DFT results

* AlPO$_{2}$S$_{2}$ (P1, #1): WC volume 18.4 Å3/atom
* bismuth niobate (C2/c, #15): HSE06+BSE refractive index at λ = 589 nm from the Bethe–Salpeter equation 2.712
* hafnium nickel gallium antimonide Hf$_{2}$Ni$_{2}$GaSb (I$\bar{4}$2d, #122): HLE17 (remark: doubtful: the gap is so narrow that the bands may be inverted) hole eff. mass (directional harmonic avg.) 0.683 m_0
* Ag3HF2 (P-3m1): rev-vdW-DF2 E$_{form}$ -0.61 eV per atom
* Ru2Pt3 (R-3m): DFT (PBEsol) second-order elastic constant C$_{33}$ 484.2 GPa, second-order elastic constant C$_{44}$ 78.33 GPa, VRH Poisson's ratio 0.325, longitudinal sound velocity v$_{l}$ (polycrystalline) 5.061 km s⁻¹, speed of sound (shear waves, polycrystal) 2.576 km s⁻¹, Θ$_{D}$ (elastic) 353.5 K
* hexagonal gallium(II) sulfide: r2SCAN meta-GGA calculated E$_{g}$ 2.07 eV; vs lab value: band gap = 2.5 eV
* Cd-Zn-In compound Cd$_{3}$ZnIn$_{2}$ (P4/mmm, #123): r²SCAN+SOC D(E) averaged from about 0.2 eV below to about 0.2 eV above E$_{F}$ 0.350 states/eV per atom
* CsLiPtF6 (P312): SevenNet-0 (machine-learned potential) bulk modulus K 25 GPa
* PtNi2Si4 (R-3m), at 9 GPa: HSEsol D(E) averaged from about 0.2 eV below to about 0.2 eV above E$_{F}$ 0.198 states/eV per atom
* Ge$_{2}$Sn$_{3}$Si$_{2}$C (Amm2, #38): DFT (PBEsol) volume 22.8 Å3/atom
* Cu3Au-type TiIr$_{3}$, biaxial ε$_{∥}$ = +2%, (001) plane: r2SCAN meta-GGA lowest optical phonon frequency at Γ (imaginary shown as negative) 119.8 1/cm
* sodium lithium chloride NaLi$_{3}$Cl$_{4}$ (Imm2, #44): DFT (PBEsol) (remark: doubtful: the cell and its end members may not have kept one structure) energy relative to the composition-weighted average of LiCl and NaCl in their P63/mmc forms 20.94 meV atom⁻¹
* LaBiO$_{2}$S (P2$_{1}$/m, #11): r²SCAN+D4 calculated E$_{g}$ 2.91 eV
* Ti6CuSn2 (P-62m): DFT (PBEsol) calculated E$_{g}$ 0.00 eV
* AlSbSe$_{3}$ (C2/m, #12): MACE-MPA-0+D3(BJ) (machine-learned potential) bulk modulus K 25 GPa
* CdZn$_{3}$Se$_{2}$Te$_{2}$ (Pm, #6), biaxial ε$_{∥}$ = -3.6%, (010) plane: PET-MAD-S 1.6 (machine-learned potential) E$_{strain}$ 21.66 meV atom⁻¹, average in-plane stress (tensile positive) -3.580 GPa
* V-Au compound VAu (P4/nmm, #129): HSE06 hybrid DFT (remark: doubtful) volume 15.5 Å3/atom
* strontium tin sulfide SrSnS$_{2}$ (Pmc2$_{1}$, #26): DFT-LDA (remark: doubtful: the gap is so narrow that the bands may be inverted) average electron effective mass 0.12 m_0
* smithsonite (zinc carbonate): DFT (PBEsol) (remark: without LO-TO splitting) highest Γ-point phonon frequency 1402 1/cm; vs lab value: highest zone-centre phonon = 1408 cm⁻¹ (powder, Raman)
* hafnium diantimonide (P4/nmm, #129): HSE06 hybrid DFT calculated E$_{g}$ 0.00 eV
* Mn-Fe-Pd-Pt compound Mn$_{2}$Fe$_{2}$PdPt (P2/m, #10): r2SCAN meta-GGA (remark: not the ground state) magnetization M 2.36 μB per atom
* Ta6GeSi2 (P-62m): r2SCAN meta-GGA volume 16.5 Å3/atom
* Pt-Al-Sn compound Pt$_{9}$Al$_{2}$Sn (P$\bar{3}$m1, #164): SCAN+rVV10 volume 14.7 Å3/atom
* gallium(III) oxide (R3m, #160), using the Al$_{2}$O$_{3}$ cell parameters: r2SCAN meta-GGA mean nearest-neighbor separation 1.863 Å, mean first-shell distance at the Ga site 1.903 Å